Computed values

Formula & Space group & System & Theory & Remark & Result & experimental value \\
\hline
B3N2As & I-4m2 & at 5 GPa & HSE12s & - & calculated lowest direct bandgap 1.927 eV & - \\
Mo1 S4 Te1 & P2/m & +1% biaxial strain in the (100) plane & r2SCAN+rVV10 & - & average DOS within approximately ±0.2 eV of the Fermi level 0.174 states/eV per atom; degree of spin polarisation around E$_F$ 99.81 %; maximum spin magnetic moment on a single atom 1.759 μ_B; ΔE vs. the undeformed cell 2.297 meV/atom; average in-plane stress (σ$_{xx}$ + σ$_{yy}$)/2 (tensile > 0) 1.615 GPa & - \\
intermetallic Ti$_2$Ru$_3$Al & P4/mmm & - & SevenNet-l3i5 (machine-learned potential) & without LO-TO splitting & highest-frequency Γ mode without LO–TO splitting 399 cm^-1 & - \\
Al1 B1 N2 & Pm & +2% uniaxial strain along [100] & RS-DDH & - & calculated lowest direct bandgap 4.917 eV & - \\
lanthanum yttrium silver telluride (LaYAg$_2$Te$_4$) & P2$_1$ & - & DFT-HSE06 & - & average volume per atom 32 Å3/atom & - \\
La2AsN & P4/mmm & - & DFT-HSE06 & - & average volume per atom 24 Å3/atom & - \\
copper bismuth sulfide (Cu$_3$BiS$_4$) & I$\bar{4}$2m & - & PET-MAD-S 1.6 (machine-learned potential) & without LO-TO splitting & highest-frequency Γ mode without LO–TO splitting 288 cm^-1 & - \\
Hg3 K3 Rb3 Se2 Te1 & Imm2 & - & PBEsol+D3 & doubtful: it includes the strain energy of another functional's geometry & enthalpy of formation -0.7 eV atom⁻¹ & - \\
C1 N3 Nb2 Ta2 & Amm2 & - & optB88-vdW & doubtful: it includes the strain energy of another functional's geometry & enthalpy of formation -1.1 eV atom⁻¹ & - \\
CsLi2Sb & R-3m & - & DFT-PBEsol & - & elastic modulus C$_{13}$ 1.27 GPa; elastic modulus C$_{33}$ 30.23 GPa; elastic modulus C$_{44}$ 4.89 GPa; polycrystalline Poisson's ratio ν (Hill average) 0.213; longitudinal sound velocity v$_l$ (polycrystalline) 3.067 km s⁻¹; polycrystalline shear wave velocity 1.851 km s⁻¹ & - \\
γ-TaNO & - & - & AM05 & - & calculated electronic band gap 2.2 eV & band gap = 2.03 eV (powder, optical) \\
barium zinc germanide (Ba$_2$ZnGe) & Amm2 & on the lattice of Ba2SnGe & DFT (LDA) & - & calculated electronic band gap 0.0 eV & - \\
WSi & P4/nmm & - & PET-MAD-S 1.6 (machine-learned potential) & - & average volume per atom 14 Å3/atom & - \\
lutetium scandium fluoride (LuSc$_2$F$_9$) & R$\bar{3}$ & - & DFT-PBEsol & - & average electronic part of the relative permittivity 2.691; direction-averaged n(0) 1.640; birefringence Δn (n$_e$ − n$_o$) 0.007 & - \\
Ba4 Br1 Sb1 Te2 & I4/mmm & - & SevenNet-l3i5 (machine-learned potential) & - & enthalpy of formation -1.7 eV atom⁻¹ & - \\
MgZn3S2Se2 & Amm2 & - & GW (G0W0 from r2SCAN) & - & calculated lowest direct bandgap 3.188 eV & - \\
Li7P & Fm-3m & - & HSE12 & - & calculated electronic band gap 0.0 eV & - \\
CsKTeBr4I2 & I-4m2 & - & DFT-HSE06 & - & average volume per atom 41 Å3/atom & - \\
intermetallic MnCu$_4$In & F$\bar{4}$3m & - & r2SCAN+rVV10 & - & average DOS within approximately ±0.2 eV of the Fermi level 0.319 states/eV per atom; degree of spin polarisation around E$_F$ 28.30 %; maximum spin magnetic moment on a single atom 4.282 μ_B & MnCu4In (P63mc): ordered moment = 4.5 μB (for Mn, at 22 K, by neutron diffraction) \\
strontium manganese fluoride (SrMn$_2$F$_6$) & P$\bar{3}$1m & - & DFT-PBEsol & doubtful & hole effective mass m$_h$* harmonically averaged over directions 5.489 m_0 & - \\
potassium scandium telluride (KScTe$_2$) & R$\bar{3}$m & - & DFT-r2SCAN & - & enthalpy of formation -1.5 eV atom⁻¹ & - \\
barium gold aluminum oxide (Ba$_2$AuAlO$_4$) & P4/mmm & - & SCAN & doubtful & hole effective mass m$_h$* harmonically averaged over directions 1.376 m_0 & - \\
BaPdLi2 & R-3m & - & r2SCAN+SOC & - & average DOS within approximately ±0.2 eV of the Fermi level 0.585 states/eV per atom; average v$_F$ 3.491 10⁵ m/s & - \\
As1 Te2 & C2/m & +4.5% shear strain between [001] and [010] & DFT-PBEsol & without LO-TO splitting & highest-frequency Γ mode without LO–TO splitting 192 cm^-1 & - \\
As1 In4 N1 P2 & Cm & - & DFT-HSE06 & - & enthalpy of formation -0.1 eV atom⁻¹ & - \\
intermetallic MgScCu$_4$ & F$\bar{4}$3m & +2% uniaxial strain along [111] & LAK & - & average DOS within approximately ±0.2 eV of the Fermi level 0.486 states/eV per atom & - \\
lead zinc sulfide (Pb$_2$ZnS$_3$) & Immm & - & mBEEF & - & m$_e$* 0.26 m_0 & - \\
ZrNb4VN6 & R3 & - & PBEsol+DMFT & - & largest lasting magnetic moment of any d shell in the paramagnetic regime 0.312 μ_B; max. d-shell μ$_{inst}$ 1.708 μ_B; mass enhancement m*/m 1.202 & - \\
MgHgSe2 & P-4m2 & +2.4% biaxial strain in the (001) plane & r2SCAN+SOC & - & average volume per atom 28 Å3/atom & - \\
Cd1 Cl1 I3 Rb2 & Immm & - & DFT-PBEsol & - & m$_e$* 0.43 m_0 & - \\
intermetallic ZrTa & P4/nmm & - & EAM (force field) & - & lowest optical-branch frequency at the BZ center (negative for an imaginary mode) 110.8 cm^-1 & - \\
C & Fd-3m & +3.38% shear strain between [001] and [110] & evGW0@r2SCAN & - & calculated electronic band gap 5.7 eV & C (diamond, Fd-3m): band gap = 5.45 eV (undoped) \\